{"formula": "BaMgOPo", "sg": "P6_3mc", "xc": "DFT (r2SCAN)", "calculated smallest valence-to-conduction band gap at the same k-point [eV]": 2.375}
{"formula": "Sr3Ga2O6", "sg": "I4/mmm", "xc": "hybrid DFT (HSE06)", "calculated smallest valence-to-conduction band gap at the same k-point [eV]": 3.559}
{"formula": "AgHS", "sg": "Aem2", "xc": "HSE06+D3(BJ)", "remark": "doubtful: it relaxed to a cell whose proportions differ from the given one's by over 8%", "calculated smallest valence-to-conduction band gap at the same k-point [eV]": 3.624}
{"formula": "Li4BaP2", "sg": "R-3m", "case": "in the Li4BaAs2 lattice", "xc": "RS-DDH", "calculated smallest valence-to-conduction band gap at the same k-point [eV]": 1.991}
{"formula": "TiRhAs", "sg": "F-43m", "xc": "B1WC", "calculated smallest valence-to-conduction band gap at the same k-point [eV]": 2.460}
{"formula": "SrNb2O6", "sg": "C2/m", "xc": "hybrid DFT (HSE06)", "calculated smallest valence-to-conduction band gap at the same k-point [eV]": 5.286, "experiment": "SrNb2O6 (P21/c): band gap 4.18 eV (powder, UV-vis diffuse reflectance absorption edge)"}
{"formula": "HfZrSnS6", "sg": "P312", "case": "on the lattice of HfZrSnSe6", "xc": "rVV10", "calculated smallest valence-to-conduction band gap at the same k-point [eV]": 0.522}
{"formula": "SrSiF6", "sg": "R-3", "case": "in the CaSiF6 lattice", "xc": "DD-RSH-CAM", "calculated smallest valence-to-conduction band gap at the same k-point [eV]": 15.20}